[DFT (r2SCAN)] CoCuNa2F6 (space group P2_1/c): formation energy = -2.4 eV per atom
[r2SCAN+rVV10] PdMgI4 (space group Cm): formation energy = -0.7 eV per atom
[DFT (r2SCAN)] CoTiP (space group P-62m): magnetic moment = 0.2 μB per atom
[r2SCAN+rVV10] Na3TaSe2S2 (space group Fmm2): density = 4.08 g/cm³, energy above competing phases = 16 meV/atom, cohesive energy = 4.15 eV/atom
[r2SCAN+rVV10] SnRb2O3 (space group Cmcm): bulk modulus = 54 GPa
[r2SCAN+rVV10] As2PoTe2 (space group C2/m): formation energy = 0.0 eV per atom
[DFT (r2SCAN)] TaNi2Os (space group Pmmn): density = 15.55 g/cm³, cohesive energy = 6.59 eV/atom, states at Fermi level = 0.86 per eV per atom
[hybrid DFT (HSE06)] CsYZnSe3 (space group Cmcm): calculated band gap = 3.1 eV; vs experiment: optical gap = 2.29 eV (orthorhombic, (001) face)
[r2SCAN+rVV10] ZrCa2N2 (space group P-3m1): volume = 17 Å³ per atom
[hybrid DFT (HSE06)] OsLaBa2O6 (space group R-3): calculated least direct gap = 2.29 eV, density = 7.41 g/cm³, energy above competing phases = -44 meV/atom
[r2SCAN+rVV10] Tl2CuMnCl6 (space group Pbam): magnetic moment = 0.4 μB per atom
[DD-r2SCANH with spin-orbit coupling] CuSiB6 (space group Aea2): excess of the least direct gap over the band gap by DD-r2SCANH = 0.49 eV
[DFT (r2SCAN)] Sc3Na3Te2Se4 (space group R3m): formation energy = -1.7 eV per atom
[DFT (r2SCAN)] Al2Ag3Ca (space group P6/mmm): formation energy = -0.2 eV per atom
[r2SCAN+rVV10] CsTeO3 (space group R3m): density = 5.93 g/cm³, energy above competing phases = 189 meV/atom, cohesive energy = 3.66 eV/atom
[r2SCAN+D3] LiI·6H2O (space group R-3): volume = 10 Å³ per atom
[DFT (r2SCAN)] IrGdGe (space group Pnma): bulk modulus = 138 GPa
[GW (G0W0 from r2SCAN)] K2Ni3S4 (space group Fddd), start: r²SCAN: calculated band gap = 1.5 eV
[DFT (r2SCAN)] Al2OsWSi2 (space group P4/mmm): volume = 14 Å³ per atom
[hybrid DFT (HSE06)] GaNaBr2Cl2 (space group Cmcm): calculated band gap = 5.1 eV
[hybrid DFT (HSE06)] La2SrH8 (space group I4/mmm): volume = 12 Å³ per atom
[DD-r2SCANH with spin-orbit coupling] Ti2ThO6 (space group C2/m): excess of the least direct gap over the band gap by DD-r2SCANH = 0.24 eV
[DFT (r2SCAN)] RaAc2O4 (space group I-42d): calculated least direct gap = 4.19 eV
[DFT (r2SCAN)] Ag4Y4O9 (space group Cm): density = 5.87 g/cm³
[DFT (PBE)] C14 ZrMn2 (space group P63/mmc): calculated band gap = 0.0 eV
[hybrid DFT (HSE06)] Ba2ZrO5 (space group Cm): formation energy = -2.8 eV per atom
[r2SCAN+U+rVV10] FeF2 (space group P2/m): density = 4.28 g/cm³, energy above competing phases = 59 meV/atom; vs experiment: FeF2 (rutile, P42/mnm): density = 4.28 g/cm³
[r2SCAN+U] MoMgO4 (space group P3_121): volume = 20 Å³ per atom; vs experiment: MoMgO4 (C2/m): volume = 13.23 Å³/atom (293 K, diffraction)
[DFT (r2SCAN)] FeGe2N4 (space group I-42d): formation energy = 0.1 eV per atom
[DFT (r2SCAN)] V2SiB2 (space group Cmmm): largest atomic moment = 0.44 μB, magnetisation = 0.00 T, size of the spin polarisation at Fermi level = 0.0 %, lead of parallel spins over the best other order = -1 meV per magnetic atom
[HSE06, on r2SCAN+rVV10's cells] KErS2 (space group R-3m) (remark: 4f levels left out): change in the HSE06 band gap for 1% of stretch in the plane = 77 meV
[DFT (PBE)] LiPr2IrO6 (space group P21/c) (remark: 4f moments left out): largest atomic moment = 0.81 μB, magnetisation = 0.19 T, size of the spin polarisation at Fermi level = 99 %, lead of parallel spins over the best other order = 4 meV per magnetic atom